First-principles data

[GGA-PBE] B2 TiRu [Pm-3m]: volume = 14.6 A^3/atom; vs experimental value: volume = 14.42 Å³/atom (diffraction)
[PET-OMat-S+D3(BJ) (machine-learned potential)] ordered AlSe0.5S0.5 [P-6m2]: bulk modulus B = 32 GPa
[TPSS] GaAlNAs [Cm], Cm ordered phase, 58% dissimilar pairs: DOS within ~0.4 eV of E_F = 0.048 states/eV per atom
[Tersoff (force field)] high quartz (silica), uniaxially strained by -4.5% along [1-100]: volume = 14.1 A^3/atom; vs experimental value: unstrained SiO2 (P6222): volume = 13.23 Å³/atom (diffraction)